Computed values

MgP<sub>2</sub>H<sub>2</sub>F<sub>10</sub> (space group #2); r²SCAN; heat of formation: -2.5 eV atom⁻¹
HgNi (space group #221); PBEsol; logarithmically averaged phonon energy ħω_log: 8.9 meV; electron–phonon coupling constant times mean square phonon energy: 35 meV²
BiRuTh (space group #216); PBEsol with the coupling to phonons; Sommerfeld coefficient: 50.86 mJ/(mol K²)
NaPaO3 (space group R-3), window: 120 400; PBEsol; phonon frequency ω of the strongest Raman-active mode with 120 < ω < 400 cm⁻¹: 321 cm⁻¹; Raman scattering efficiency of the strongest peak in the 120–400 cm⁻¹ range: 217.6 10⁻⁹ per cm and steradian; total Raman dS/dΩ (non-LO modes, 120–400 cm⁻¹): 283.0 10⁻⁹ per cm and steradian; integrated intensity of the strongest Raman peak between 120 and 400 cm⁻¹ relative to the whole spectrum: 45 %; highest Γ-point phonon frequency without LO–TO splitting: 661 cm⁻¹
AlNaS<sub>2</sub> (space group #166); r²SCAN+rVV10; volume: 18 Å3/atom
Al<sub>5</sub>Mo (space group #12); r²SCAN; volume: 15 Å3/atom; vs measured: Al5Mo (R-3c): volume 15.47 Å³/atom (diffraction)
CuNb<sub>2</sub>Ti<sub>2</sub>Ge (space group #22); linear response in PBEsol; λ<sub>ep</sub>: 0.56
InAu<sub>3</sub>Sb<sub>2</sub> (space group #194); r²SCAN+rVV10; volume: 23 Å3/atom
thallium tetrachloroaurate (TlAuCl<sub>4</sub>) (space group #12); r²SCAN; electronic dielectric constant: 4.05
TiMgNaRbO<sub>4</sub> (space group #82); PBEsol; calculated density: 3.34 g/cm3
SbAsI<sub>6</sub> (space group #146), window: 150 450; r²SCAN+rVV10; phonon frequency ω of the strongest Raman-active mode with 150 < ω < 450 cm⁻¹: 152 cm⁻¹; Raman scattering efficiency of the strongest peak in the 150–450 cm⁻¹ range: 2363.2 10⁻⁹ per cm and steradian; total Raman dS/dΩ (non-LO modes, 150–450 cm⁻¹): 2413.9 10⁻⁹ per cm and steradian; area fraction of the most intense Raman band in the 150–450 cm⁻¹ range among all bands above 50 cm⁻¹ (excluding longitudinal modes): 11 %; highest Γ-point phonon frequency without LO–TO splitting: 183 cm⁻¹
CaTeF<sub>6</sub> (space group #1), gap: HSE06, wavelength: 589, thickness: 500; r²SCAN+rVV10 with independent particles and HSE06's gap, where absorption reaches 1 per μm (remark: by direct transitions alone, 0.28 eV above the indirect gap); absorption onset (α = 1 μm⁻¹): 6.81 eV
NbNaS<sub>2</sub> (space group #194), temperature: 300; Boltzmann equation in PET-MAD, on a structure that the potential relaxed and DFT didn't; mean phonon thermal conductivity κ<sub>ph</sub> at 300 K from the Peierls-Boltzmann equation with a learned interatomic potential: 14.56 W/m-K; κ<sub>L</sub> along the highest-κ<sub>L</sub> direction (BTE, MLIP, 300 K): 19.33 W/m-K; lattice contribution to the thermal conductivity at 300 K, minimized over direction (Boltzmann equation, ML interatomic potential): 5.03 W/m-K; highest-to-lowest directional ratio of lattice thermal conductivity κ<sub>l</sub> at 300 K obtained by solving the BTE with a machine learning potential (MLP): 3.84; average isotopically pure lattice thermal conductivity at 300 K (BTE, machine-learning potential): 14.62 W/m-K; MLIP-BTE average phonon linewidth normalized by frequency at 300 K: 0.9 %
tychite (Na<sub>6</sub>Mg<sub>2</sub>C<sub>4</sub>O<sub>16</sub>S); GW (G₀W₀@r²SCAN); calculated band gap: 8.6 eV
TiOBr (space group Pmmn); rev-vdW-DF2; heat of formation: -2.2 eV atom⁻¹
Bi<sub>2</sub>TeO<sub>6</sub> (space group #14); HSE06; calculated direct band gap: 3.13 eV; calculated E<sub>gap</sub> with SO coupling: 3.01 eV